Computed values

| crystal | space group | case | lab value | functional | remark | result |
|---|---|---|---|---|---|---|
| ordered W₀.₆Mo₀.₄Si₂ | #12 | -0.5% uniaxial strain along [001] | - | PBEsol | - | unit-cell parameter a 8.453 angstrom; lattice constant b 3.203 angstrom; length of lattice vector c 14.93 angstrom; D_calc 8.524 g cm⁻³; avg. NN distance r_NN 2.588 angstrom; min. Si–1NN distance 2.577 angstrom |
| GaMg₂O₅V | #9 | - | - | PBE+U | - | unit-cell parameter a 14.85 angstrom; lattice constant b 5.381 angstrom; length of lattice vector c 5.361 angstrom; ∠(a, c) of the conventional cell 110.8 ° |
| MnCoNi2 | Pmmm | -1% uniaxial strain along [100] | - | PBEsol | - | unit-cell parameter a 2.437 angstrom; lattice constant b 3.524 angstrom; length of lattice vector c 4.937 angstrom; D_calc 9.056 g cm⁻³; avg. NN distance r_NN 2.428 angstrom; min. Co–1NN distance 2.437 angstrom |
| ordered Zr₀.₂₅Ti₀.₇₅Si | #47 | -1% uniaxial strain along [100] | - | PBEsol | - | unit-cell parameter a 3.648 angstrom; lattice constant b 4.282 angstrom; length of lattice vector c 7.661 angstrom; D_calc 4.818 g cm⁻³; avg. NN distance r_NN 2.621 angstrom; min. Ti–1NN distance 2.587 angstrom |
| AsIn₃NP | #8 | +1.6% uniaxial strain along [001] | - | PBE | - | unit-cell parameter a 13.45 angstrom; lattice constant b 4.018 angstrom; length of lattice vector c 5.772 angstrom; D_calc 5.473 g cm⁻³; avg. NN distance r_NN 2.350 angstrom; min. P–1NN distance 2.558 angstrom |
| HfN₃NbZr | #156 | +2.4% biaxial strain in the (0001) plane | - | r2SCAN | - | unit-cell parameter a 3.269 angstrom; length of lattice vector c 7.604 angstrom; D_calc 9.552 g cm⁻³; avg. NN distance r_NN 2.246 angstrom; min. Hf–1NN distance 2.223 angstrom; longest Hf bond length in the first coordination shell 2.280 angstrom |
| Hf₂NbS₈Zr | #164 | -1% biaxial strain in the (0001) plane | - | PBE+D3(BJ) | - | unit-cell parameter a 3.505 angstrom; length of lattice vector c 23.00 angstrom; D_calc 5.411 g cm⁻³; avg. NN distance r_NN 2.517 angstrom; min. Zr–1NN distance 2.532 angstrom; longest Zr bond length in the first coordination shell 2.532 angstrom |
| MnFeCo | I4mm | - | - | PBEsol | doubtful | unit-cell parameter a 2.424 angstrom; length of lattice vector c 10.42 angstrom; D_calc 9.212 g cm⁻³; avg. NN distance r_NN 2.423 angstrom; min. Co–1NN distance 2.423 angstrom; longest Co bond length in the first coordination shell 2.455 angstrom |
| ScFeRh | Imma | -1.5% biaxial strain in the (001) plane | - | PBE | - | unit-cell parameter a 4.750 angstrom; lattice constant b 5.305 angstrom; length of lattice vector c 7.260 angstrom; D_calc 7.396 g cm⁻³; avg. NN distance r_NN 2.591 angstrom; min. Fe–1NN distance 2.375 angstrom |
| K5Sr2Sb3 | I4/mmm | - | - | PBE | - | unit-cell parameter a 5.739 angstrom; length of lattice vector c 25.79 angstrom; D_calc 2.878 g cm⁻³; avg. NN distance r_NN 3.562 angstrom |
| BVO | #65 | - | BiVO4 (pucherite, Pbcn): density = 6.57 g/cm³ (calculated from X-ray cell) | PBEsol | - | unit-cell parameter a 6.979 angstrom; lattice constant b 7.038 angstrom; length of lattice vector c 3.092 angstrom; D_calc 7.083 g cm⁻³; avg. NN distance r_NN 1.939 angstrom |
| WMoO6 | - | sheet, +1% uniaxial strain in its plane, at right angles to a shortest lattice vector | - | PBE | - | unit-cell parameter a 3.717 angstrom; lattice constant b 3.889 angstrom; avg. NN distance r_NN 1.784 angstrom; thickness between the outermost atoms 6.420 angstrom; min. O–1NN distance 1.679 angstrom; longest O bond length in the first coordination shell 2.087 angstrom |
| MgSiN2 | R3m | -3% biaxial strain in the (0001) plane | unstrained MgSiN2 (Pna21): density = 3.12 g/cm³ (X-ray density, X-ray powder diffraction) | PBE | - | unit-cell parameter a 3.005 angstrom; length of lattice vector c 16.14 angstrom; D_calc 3.173 g cm⁻³; avg. NN distance r_NN 1.772 angstrom; min. Si–1NN distance 1.637 angstrom; longest Si bond length in the first coordination shell 1.637 angstrom |
| wurtzite indium arsenide | - | - | a = 4.274 Å (wurtzite); InAs (sphalerite, F-43m): density = 5.66 g/cm³ | LDA | - | unit-cell parameter a 4.251 angstrom; length of lattice vector c 6.990 angstrom; D_calc 5.761 g cm⁻³; avg. NN distance r_NN 2.607 angstrom |
| CuAu-ordered Ga₀.₅Al₀.₅N | #115 | - | - | PBEsol | - | unit-cell parameter a 3.142 angstrom; length of lattice vector c 4.423 angstrom; D_calc 4.744 g cm⁻³; avg. NN distance r_NN 1.908 angstrom; min. N–1NN distance 1.895 angstrom; longest N bond length in the first coordination shell 1.948 angstrom |
| Mo₄TaTiW₂ | #123 | +2.25% biaxial strain in the (001) plane | - | PBEsol | - | unit-cell parameter a 4.556 angstrom; length of lattice vector c 6.196 angstrom; D_calc 12.66 g cm⁻³; avg. NN distance r_NN 2.752 angstrom; min. Mo–1NN distance 2.750 angstrom; longest Mo bond length in the first coordination shell 2.759 angstrom |
| CoMnNiPt | #47 | - | - | PBEsol | - | unit-cell parameter a 3.582 angstrom; lattice constant b 3.611 angstrom; length of lattice vector c 3.669 angstrom; D_calc 12.87 g cm⁻³; avg. NN distance r_NN 2.543 angstrom |
| wurtzite SiGe | P63mc | - | - | PBE | - | unit-cell parameter a 3.941 angstrom; length of lattice vector c 6.508 angstrom; D_calc 3.820 g cm⁻³; avg. NN distance r_NN 2.418 angstrom |
| lanthanum metaborate | #15 | - | b = 8.165 Å (single crystal, single-crystal X-ray diffraction, on the paper's own axes), density = 4.18 g/cm³ (monoclinic, single crystal) | PBEsol | - | unit-cell parameter a 9.883 angstrom; lattice constant b 8.146 angstrom; length of lattice vector c 6.457 angstrom; D_calc 4.260 g cm⁻³; avg. NN distance r_NN 1.482 angstrom; ∠(a, c) of the conventional cell 126.7 ° |
| ordered Sc₀.₅Al₀.₅N | #123 | +1.6% biaxial strain in the (110) plane | - | PBEsol | - | unit-cell parameter a 3.047 angstrom; length of lattice vector c 4.384 angstrom; D_calc 4.079 g cm⁻³; avg. NN distance r_NN 2.127 angstrom; min. Sc–1NN distance 2.127 angstrom; longest Sc bond length in the first coordination shell 2.192 angstrom |
| ordered SnS₀.₅Te₀.₅ | #6 | +0.75% biaxial strain in the (010) plane | - | PBEsol | - | unit-cell parameter a 4.474 angstrom; lattice constant b 4.212 angstrom; length of lattice vector c 6.251 angstrom; D_calc 5.625 g cm⁻³; avg. NN distance r_NN 2.761 angstrom; min. S–1NN distance 2.629 angstrom |
| ordered BaZr₀.₅Ti₀.₅O₃ | #123 | - | - | PBEsol | - | unit-cell parameter a 5.747 angstrom; length of lattice vector c 4.100 angstrom; D_calc 6.251 g cm⁻³; avg. NN distance r_NN 2.173 angstrom |
| F₆NiPt | #148 | -0.75% biaxial strain in the (0001) plane | unstrained F6NiPt (LiSbF6 type, R-3): a = 4.94, c = 13.69 Å (powder), density = 6.35 g/cm³ (powder) | LDA | - | unit-cell parameter a 4.732 angstrom; length of lattice vector c 13.55 angstrom; D_calc 6.972 g cm⁻³; avg. NN distance r_NN 1.927 angstrom; min. Ni–1NN distance 1.925 angstrom; longest Ni bond length in the first coordination shell 1.925 angstrom |
| 3R-niobium disulfide | - | - | a = 3.33, c = 17.91 Å (rhombohedral), density = 4.4 g/cm³ (rhombohedral, 298 K) | PBE+D3(BJ) | - | unit-cell parameter a 3.300 angstrom; length of lattice vector c 17.66 angstrom; D_calc 4.697 g cm⁻³; avg. NN distance r_NN 2.465 angstrom |
| tetragonal copper(I) sulfide | - | -1% uniaxial strain along [110] | Cu2S (tetragonal, P41212): density = 5.93 g/cm³ (quenched high-pressure form, specific gravity); unstrained Cu2S (P43212): a = 3.996, c = 11.287 Å (diffraction) | r2SCAN | - | unit-cell parameter a 4.048 angstrom; length of lattice vector c 10.64 angstrom; D_calc 6.063 g cm⁻³; avg. NN distance r_NN 2.271 angstrom; min. Cu–1NN distance 2.270 angstrom; longest Cu bond length in the first coordination shell 2.754 angstrom |
| Co₄Sb₂Y | #136 | - | - | PBE | - | unit-cell parameter a 7.589 angstrom; length of lattice vector c 3.971 angstrom |
| Fe2Si | P63/mmc | at 3 GPa | Fe2Si (phase not stated) at ambient pressure: density = 7 g/cm³ | PBEsol | - | unit-cell parameter a 3.952 angstrom; length of lattice vector c 4.802 angstrom; D_calc 7.145 g cm⁻³; avg. NN distance r_NN 2.322 angstrom; min. Si–1NN distance 2.282 angstrom; longest Si bond length in the first coordination shell 2.578 angstrom |
| GaAlAs2 | Cm | +1.5% uniaxial strain along [100] | - | PBEsol | - | unit-cell parameter a 26.75 angstrom; lattice constant b 4.013 angstrom; length of lattice vector c 6.944 angstrom; D_calc 4.411 g cm⁻³; avg. NN distance r_NN 2.464 angstrom; min. Ga–1NN distance 2.467 angstrom |
| B₄GdNi₄Sm | #123 | - | - | PBE+U | - | unit-cell parameter a 3.552 angstrom; length of lattice vector c 9.796 angstrom |
| ordered Sc₀.₅In₀.₂₅Ga₀.₂₅N | #65 | - | - | PBE | - | unit-cell parameter a 6.373 angstrom; lattice constant b 9.173 angstrom; length of lattice vector c 3.165 angstrom; D_calc 5.931 g cm⁻³; avg. NN distance r_NN 2.210 angstrom |
| Cd₄Mn₂Sc₅ | #55 | - | - | PBE | - | unit-cell parameter a 7.695 angstrom; lattice constant b 17.91 angstrom; length of lattice vector c 3.296 angstrom |
| tantalum dioxyfluoride | #131 | at 3 GPa | - | PBE | - | unit-cell parameter a 3.956 angstrom; length of lattice vector c 7.734 angstrom; D_calc 6.363 g cm⁻³; avg. NN distance r_NN 1.956 angstrom; min. Ta–1NN distance 1.933 angstrom; longest Ta bond length in the first coordination shell 1.978 angstrom |